First-principles data

GGA-PBEsol predicts that palladium-site lithium (site 3 of 3) in Pd4Ni2Ge3 (space group Amm2) (6.25% Li) has a D(E) averaged from about 0.4 eV below to about 0.4 eV above EF of 0.252 states/eV per atom.
GGA-PBE gives the (010) facet of WSiGe (space group Cmmm) (11.9 Å film) a D(E) averaged from about 0.2 eV below to about 0.2 eV above EF of 0.433 states/eV per atom.
LDA predicts that neutral antisite ruthenium on the copper sublattice (next to 2 Cu and 6 Ru) in Ru3Cu3Al2 (space group R-3m) (32-atom cell, from the pure elements) has an energy of formation of 0.63 eV.
MEAM (force field) gives Co3Cu2 (space group Immm) a K0 of 160 GPa.
r²SCAN predicts that the neutral magnesium vacancy (site 3 of 4) in MgS (space group P6_3mc) (64-atom cell) has a M_tot per cell of 2 μ_B and a maximum atom-resolved spin moment of 0.412 μ_B.
HSE predicts that a two-dimensional structure of graphite (C) (space group P6_3/mmc) (2 layers) (remark: doubtful) has an E_vac − EF of 4.33 eV. Experimentally, C (P63/mmc) has a work function of 4.8 eV (film, 7 layers, Kelvin probe force microscopy in ultra-high vacuum).
GGA-PBEsol predicts that germanium-site antimony in cristobalite-type GeO2 (space group P4_12_12) (1 in 8) has a theoretical widest gap in the density of states around EF of 1.559 eV and a theoretical energy gap between occupied and unoccupied states of 0.260 eV. Experiment gives undoped GeO2 (rutile, P42/mnm) a band gap of 4.68 eV.
GGA-PBEsol predicts that the (010) surface of WMo (space group Cmmm) (9.0 Å film) has an E_vac − EF of 4.50 eV.